## tetragonal KHg<sub>4</sub>BiAs<sub>2</sub> (potassium mercury bismuth arsenide) (P4mm, tetragonal)
PBEsol results
remark: doubtful: the cell and its end members may not have kept one structure
alloy formation enthalpy from the P4/mmm parent compounds KHg<sub>4</sub>Bi<sub>3</sub> and KHg<sub>4</sub>As<sub>3</sub>: 23.02 meV atom⁻¹

## stishovite (SiO2) (P42/mnm), (110) surface, 8.9 Å film
LDA results
theoretical band-gap energy: 3.65 eV
expt.: bulk SiO2 (P42/mnm): optical gap 8.75 eV (single crystal, 290 K, optical absorption threshold)

## trigonal intermetallic MgRh<sub>3</sub>In<sub>2</sub> (P-3m1, trigonal), (10-10) slab, 15.5-Å-thick slab
r²SCAN+D3(BJ)-ATM results
work function φ: 4.35 eV

## tetragonal intermetallic HfPt<sub>6</sub>Ag (P4/mmm, tetragonal), Ag<sub>Pt</sub>[0] center (next to 2 Ag, 2 Hf and 8 Pt), calculated in a cell of 32 atoms
HSE06 results
electronic DOS in a window of about ±0.4 eV centered on the Fermi energy: 0.577 states/eV per atom